Computed values

With r2SCAN+U, we obtain for KScPuCl6 (P-31c) a volume of 31 Å³ per atom.

With r2SCAN+rVV10, we obtain for Cs3BaGe2Br9 (P-3m1, no. 164) a volume of 38 Å³ per atom.

With r2SCAN+rVV10, we obtain for K3TiS3 (C2/m, no. 12) a volume of 28 Å³ per atom.

Calculations on Ti15Si9C (P63mc, no. 186) with r2SCAN yield a volume of 15 Å³ per atom.

With r2SCAN, we obtain for Mg2Ag5Al3 (C2/m, no. 12) a volume of 18 Å³ per atom.

With r2SCAN+rVV10, we obtain for Rb4RhSbBr12 (P4/mmm) a volume of 32 Å³ per atom.

Calculations on CuP3O9 (Cc, no. 9) with r2SCAN yield a volume of 12 Å³ per atom.

Calculations on C16H24B2P2 (P-1) with r2SCAN+rVV10 yield a volume of 9 Å³ per atom. Experiment gives it a volume of 9.55 Å³/atom (99 K, diffraction).

With r2SCAN, we obtain for LiBaScF6 (P-31c, no. 163) a volume of 15 Å³ per atom.

Calculations on Sr3AuSn3 (C2/m, no. 12) with r2SCAN yield a volume of 31 Å³ per atom.

With r2SCAN, we obtain for CaIn2Sn (P4/mmm) a volume of 26 Å³ per atom.

With r2SCAN, we obtain for NbVPd6 (P4/mmm, no. 123) a volume of 15 Å³ per atom.

With r2SCAN, we obtain for Hf4CoNi3 (Pmm2, no. 25) a volume of 16 Å³ per atom.

With r2SCAN, we obtain for Sc6As5Se (C2/m, no. 12) a volume of 20 Å³ per atom.

With r2SCAN+rVV10, we obtain for NdIBr2 (C2/m, no. 12) a volume of 41 Å³ per atom.

Calculations on BaZnBi3 (Pmn21, no. 31) with r2SCAN+rVV10 yield a volume of 32 Å³ per atom.

With r2SCAN, we obtain for CeNiAl (P-62m) a volume of 18 Å³ per atom.

Calculations on Ag14AuSn (Amm2, no. 38) with r2SCAN yield a volume of 18 Å³ per atom.

With r2SCAN+rVV10, we obtain for Tl5PaS5 (C2/m, no. 12) a volume of 29 Å³ per atom.

Calculations on PbYbCuSe3 (Pnma) with r2SCAN yield a volume of 24 Å³ per atom.

Calculations on NH3BH3 (amminetrihydridoboron) (Pmn21, no. 31) with r2SCAN+rVV10 yield a volume of 8 Å³ per atom. In experiments on it, the volume is 8.22 Å³/atom (200 K, diffraction).

Calculations on TlAg2VCl6 (P1, no. 1) with r2SCAN+U+rVV10 yield a volume of 25 Å³ per atom.

Calculations on Ta2PtTe6 (C2/m, no. 12) with r2SCAN+rVV10 yield a volume of 27 Å³ per atom.

Calculations on K2Mg(NH2)4 (P21/c, no. 14) with r2SCAN yield a volume of 11 Å³ per atom.